According to DFT-LDA, NiGe (#194) has a lowest optical phonon frequency at Γ (imaginary shown as negative) of 177.4 1/cm.

At the r2SCAN meta-GGA level, Al3GaYN5 (#44) (under biaxial strain of +1.5% in the (100) plane, other dimensions fixed) shows a lowest optical phonon frequency at Γ (imaginary shown as negative) of 90.03 1/cm, a mean electronic dielectric constant ε∞ of 5.219 and a long-wavelength index of refraction (isotropic average) of 2.285.

According to HSE06+D3(BJ), BiMgSbF12 (#1) has an electron effective mass of 1.45 m_0.

At the MACE-MPA-0 (machine-learned potential) level, SrSi4O9 (C2) shows a bulk modulus B0 of 146 GPa.

At the HSEsol level, Fe4PdCr (#216) shows an average volume per atom of 13.5 Å3/atom.

According to DFT-LDA, GaNb6Ti (#38) has a DOS near EF (about ±0.2 eV) of 1.111 states/eV per atom.

According to HSE06 hybrid DFT, LiC2O2 (#12) (+1% biaxial strain parallel to (010)) has a lowest optical phonon frequency at Γ (imaginary shown as negative) of 89.55 1/cm.

At the DD-RSH-CAM level, Zn2Cd3MgSe6 (#1) shows a calculated Eg of 2.58 eV.

According to HSE06 hybrid DFT, SrCu2O3 (Pmmn) has a DOS near EF (about ±0.4 eV) of 0.224 states/eV per atom.

According to AK13, ZnRb4Sb2 (#166) has a calculated minimum direct band gap of 3.004 eV.

At the DD-r2SCANH level, NaAl2S3I (Cm) (-2.25% biaxial strain in the (001) plane) shows a calculated minimum direct band gap of 4.634 eV.

At the r2SCAN meta-GGA level, Ag5H4F (#166) shows a mh* (harmonic average over directions) of 0.257 m_0.

According to r2SCAN meta-GGA, BaMgAuGa2 (Imm2) has a lattice parameter a of 4.462 angstrom, a cell parameter along the b axis of 4.623 angstrom, a c-axis lattice parameter of 11.46 angstrom, a calculated density of 6.998 g cm⁻³ and an average nearest-neighbor distance of 2.852 angstrom.

At the r2SCAN meta-GGA level, MoTi (#67) shows a DOS near EF (about ±0.2 eV) of 1.271 states/eV per atom and a Fermi velocity averaged over the Fermi surface of 3.088 10⁵ m/s.

According to MS2, Zr4C3N (#221) (with the lattice vectors of Ti4C3N) has a DOS near EF (about ±0.2 eV) of 0.173 states/eV per atom.

At the r2SCAN meta-GGA level, AgCaP (#216) shows an average volume per atom of 21.9 Å3/atom. In experiments on AgCaP (P-62m), the volume is 19.93 Å³/atom (diffraction).

At the HSE06 hybrid DFT level, AgGaTe2 (R3m) shows an average volume per atom of 31.5 Å3/atom. In the lab, AgGaTe2 (I-42d) shows a volume of 29.51 Å³/atom (diffraction).

According to PET-MAD-S 1.6 (machine-learned potential), AuMgBa2 (#123) has an E_f of -0.45 eV atom⁻¹.

According to MACE-MPA-0 (machine-learned potential), Ca2Zn3STe4 (R3m) has an elastic stiffness coefficient c44 of 6.76 GPa, a ν (Hill average) of 0.360, a longitudinal acoustic velocity (polycrystalline average) of 3.581 km/s, a polycrystalline shear wave velocity of 1.674 km/s and a Debye temperature from elastic constants of 175.1 K.

At the WC level, SnCuIn (#216) shows a DOS near EF (about ±0.2 eV) of 0.368 states/eV per atom and a Fermi velocity averaged over the Fermi surface of 11.59 10⁵ m/s.

At the HSE06 hybrid DFT level, Pb2La2S3OCl2 (#6) shows an E_f of -1.87 eV atom⁻¹.

According to r2SCAN+rVV10, ZnCuRu2 (#99) has a Debye temperature from elastic constants of 455.3 K.

According to GGA-PBEsol, Zr3C2 (P-3m1) has a DOS near EF (about ±0.2 eV) of 0.478 states/eV per atom, a Voigt–Reuss–Hill shear modulus of 64.20 GPa, an aggregate Young's modulus Y (VRH) of 168.6 GPa, an elastic stiffness coefficient c11 of 329.0 GPa, an elastic stiffness coefficient c12 of 97.30 GPa and an elastic stiffness coefficient c13 of 70.03 GPa.

According to r2SCAN meta-GGA, AlGa3P2Sb2 (#35) has an E_f of -0.33 eV atom⁻¹.

According to GGA-PBEsol, CuNa5O2Te (#123) (remark: without LO-TO splitting) has a highest Γ-point phonon frequency of 643 1/cm.

According to DFT-LDA, AuAgS2 (#12) (under uniaxial strain of +1% in the [100] direction) (remark: without LO-TO splitting) has a highest Γ-point phonon frequency of 320 1/cm.

According to GGA-PBEsol, Ni2V (#63) has a ν (Hill average) of 0.328, a longitudinal acoustic velocity (polycrystalline average) of 6.475 km/s, a polycrystalline shear wave velocity of 3.279 km/s and a Debye temperature from elastic constants of 490.8 K.

At the r2SCAN meta-GGA level, AlTi3B4 (#47) shows a λep of 0.306 and a conduction-electron mean free path at 300 K of 7.835 nm.

According to PET-OMat-S (machine-learned potential), TiSi4C5 (#8) has an E_f of 0.52 eV atom⁻¹.

At the HSE06 hybrid DFT level, YLa2Ag (#119) shows a calculated Eg of 0.00 eV.

At the r2SCAN meta-GGA level, Ge3O4 (#55) shows a calculated density of 5.170 g cm⁻³, an average nearest-neighbor distance of 1.924 angstrom, a lattice parameter a of 7.385 angstrom, a cell parameter along the b axis of 8.446 angstrom, a c-axis lattice parameter of 2.903 angstrom and a mean bond length between the Ge site and its 6 nearest neighbours of 2.252 angstrom.

According to r2SCAN meta-GGA, antiperovskite Mg3NAs (#221) has an average volume per atom of 14.9 Å3/atom.